HSEsol gives BaZnOTe (Cmcm, orthorhombic) a theoretical band-gap energy of 2.26 eV.

DFT (PBE) gives RbZn4As3 (R-3m, rhombohedral) a theoretical band-gap energy of 0.00 eV. In experiments on RbZn4As3 (P4/mmm), the band gap is 0.58 eV (polycrystal, Arrhenius fit of intrinsic resistivity above 595 K).

r2SCAN0 gives Cs2TlScF6 (Fm-3m) a theoretical band-gap energy of 7.33 eV.

HSE06 hybrid DFT gives TlCuTe2 (I-42d) a theoretical band-gap energy of 0.00 eV. In the lab, TlCuTe2 (phase not stated) shows a band gap of 0.9 eV.

DD-RSH-CAM gives NaBeP (P-6m2, hexagonal) a theoretical band-gap energy of 1.58 eV.

HSEsol predicts that Tm2MgSe4 (Fd-3m) (remark: 4f levels left out) has a theoretical band-gap energy of 2.15 eV.

r2SCAN meta-GGA gives TiMo2Sn (Ama2, orthorhombic) (no spin) a theoretical band-gap energy of 0.00 eV.

r2SCAN meta-GGA predicts that LiO2 (R-3m) has a theoretical band-gap energy of 0.00 eV.

r2SCAN meta-GGA gives W3Ir (P63/mmc) a theoretical band-gap energy of 0.00 eV. Experimentally, W3Ir (phase not stated) has a band gap of 0 eV (a metal, no gap).

HSE06 hybrid DFT predicts that ScAlAs2 (I-42d, tetragonal) has a theoretical band-gap energy of 2.05 eV.

DD-r2SCANH with spin-orbit coupling predicts that Li4AgI5 (I-4, tetragonal) has a theoretical band-gap energy of 5.59 eV.

r2SCAN+rVV10 gives Na2Co2O5 (Ccc2) a theoretical band-gap energy of 1.26 eV.

r2SCANh gives PbF2 (P6_3mc, hexagonal) a theoretical band-gap energy of 5.32 eV. In the lab, PbF2 (CaF2 type, Fm-3m) shows a band gap of 5.0 eV (approximate).

HSE06 hybrid DFT predicts that V2O5 (C2/m, monoclinic) has a theoretical band-gap energy of 3.54 eV. Measurements on V2O5 (Pmmn) find a band gap of 2.3 eV.

HSE06 hybrid DFT gives Cs2AgI (Fm-3m) a theoretical band-gap energy of 2.35 eV.

r2SCAN meta-GGA predicts that C14 VBe2 has a theoretical band-gap energy of 0.00 eV.

r2SCANh gives Cu4WS5 (F-43m, cubic) a theoretical band-gap energy of 1.33 eV.

HSE06 with spin-orbit coupling predicts that LiCaAgC4 (P1, triclinic) has a theoretical band-gap energy of 3.96 eV.

HSE06 hybrid DFT predicts that KAgSe (P4/nmm, tetragonal) has a theoretical band-gap energy of 1.37 eV.

r2SCAN meta-GGA gives RbSi3As3 (Cmc2_1, orthorhombic) (no spin) a theoretical band-gap energy of 1.20 eV.

r2SCANh gives ZnO (F-43m) a theoretical band-gap energy of 2.03 eV. Measurements on ZnO (F-43m) find a band gap of 3.27 eV (zinc blende).

HSE06 hybrid DFT gives MgZr(BO3)2 (R-3, rhombohedral) a theoretical band-gap energy of 6.13 eV.

HSE06 hybrid DFT predicts that KBa4Sb3O (I4/mcm, tetragonal) has a theoretical band-gap energy of 1.64 eV.

r2SCANh predicts that RhH2 (Fm-3m, cubic) has a theoretical band-gap energy of 0.00 eV.